Calculated properties

[SevenNet-0 (machine-learned potential)] AlB2-type TiB2, -2% biaxial strain in the (11-20) plane (remark: without LO-TO splitting): highest zone-center phonon frequency = 891 cm-1
[PBE] rhombohedral SnMg2SiO6 in #146 (remark: without LO-TO splitting): highest zone-center phonon frequency = 675 cm-1
[PBE] SiGe in Pmma, +1.2% biaxial strain in the (100) plane (remark: without LO-TO splitting): highest zone-center phonon frequency = 461 cm-1; vs measured: Si0.5Ge0.5 (diamond-type random alloy, Fd-3m): highest zone-centre phonon 490 cm⁻¹ (film, 300 K, Raman scattering)
[PBEsol] hexagonal Li3N in #191 (remark: without LO-TO splitting): highest zone-center phonon frequency = 687 cm-1
[PET-OMat-S (machine-learned potential)] tetragonal Al2Ru in #139, at 20 GPa (remark: without LO-TO splitting): highest zone-center phonon frequency = 491 cm-1
[PET-OMat-S (machine-learned potential)] ilmenite-type NbLiO3, -2.4% biaxial strain in the (0001) plane (remark: without LO-TO splitting): highest zone-center phonon frequency = 772 cm-1; vs measured: unstrained NbLiO3 (R-3): highest zone-centre phonon 738 cm⁻¹ (powder, Raman scattering)
[MACE-MPA-0 (machine-learned potential)] hexagonal TaGe in #194 (remark: without LO-TO splitting): highest zone-center phonon frequency = 223 cm-1
[PBE] cubic BaSnO3 in Pm-3m, +2.4% biaxial strain in the (110) plane, other dimensions held (remark: without LO-TO splitting): highest zone-center phonon frequency = 522 cm-1; vs measured: BaSnO3 (cubic perovskite, Pm-3m): highest zone-centre phonon 723 cm⁻¹ (single crystal, LO3 mode, flux-grown, far-IR spectroscopy)
[PET-MAD-S 1.6 (machine-learned potential)] cubic PbCuPt2 in #225 (remark: without LO-TO splitting): highest zone-center phonon frequency = 131 cm-1
[PBEsol] orthorhombic SnHfGe2O8 in #65 (remark: without LO-TO splitting): highest zone-center phonon frequency = 796 cm-1
[PET-MAD-S 1.6 (machine-learned potential)] orthorhombic Zr3HfSi8 in #21 (remark: without LO-TO splitting): highest zone-center phonon frequency = 353 cm-1
[PBEsol] rock-salt BaO, at 1 GPa (remark: without LO-TO splitting): highest zone-center phonon frequency = 103 cm-1; vs measured: BaO (Fm-3m) at ambient pressure: highest zone-centre phonon 146 cm⁻¹ (infrared TO mode)